First-principles data

HSE06+D3(BJ) predicts that Cu₂MoBr₆ in No. 148 (+1.2% equibiaxial strain in (0001)) (remark: doubtful) has a computed band-gap energy of 0.41 eV. PET-OMat-S (machine-learned potential) gives Y2ZrCu3 in P-3m1 a bulk modulus B of 80 GPa. rev-vdW-DF2 predicts that ZnInGa in No. 129 has a volume of 20.2 Å3/atom. LDA gives Pt3Au2 in R-3m a density of states within about 0.2 eV of the Fermi energy of 1.016 states/eV per atom. HSE06 predicts that TlInTe₂ in No. 119 has a computed band-gap energy of 0.98 eV. Measurements on TlInTe2 (I4/mcm) find a band gap of 0.86 eV (indirect). PBEsol predicts that Cu₃ScAl₂O₆ in No. 12 has a bulk modulus B of 168 GPa. HSE06 predicts that GaAl₄N₂P₃ in No. 119 has a me* of 0.18 m₀. r2SCAN predicts that MgPb₂SnTe₃S in No. 6 has an enthalpy of formation of -0.60 eV per atom. PBEsol gives FePtNi in I4mm (+1.6% biaxial strain in the (110) plane) (remark: without LO-TO splitting) an ω_max(Γ) of 277 cm^-1. r2SCAN0 gives MgZnO₂ in No. 160 (+1.2% equibiaxial strain in (10-10)) a computed lowest direct band-gap energy E_dir of 4.365 eV. In experiments on MgZnO2 (alloy, P63mc), the band gap is 4.5 eV (film). PET-OMAD-S (machine-learned potential) predicts that SrAg₂GaAl in No. 44 (remark: doubtful: it relaxed to a cell whose proportions differ from the given one's by over 8%; without LO-TO splitting) has an ω_max(Γ) of 224 cm^-1. vdW-DF-C09 gives CdZn₂STe₂ in No. 119 (uniaxial [001] strain of -3%) an energy relative to the unstrained structure of 2.001 meV/atom and a σ (uniaxial, tension positive) of -0.790 GPa. PBEsol predicts that Cs₃AuBr₂ in No. 139 (remark: without LO-TO splitting) has an ω_max(Γ) of 75 cm^-1. PBEsol gives FrRb₃Se₂ in No. 115 a maximum zone-centre phonon frequency ω_max of the modelled cell of 106.5 cm^-1. r2SCAN gives La₃FeBi in No. 160 (remark: doubtful) a lowest zone-centre optic mode frequency (negative when imaginary) of -51.48 cm^-1. PBEsol gives FrCoF₆ in No. 148 (remark: without LO-TO splitting) an ω_max(Γ) of 655 cm^-1.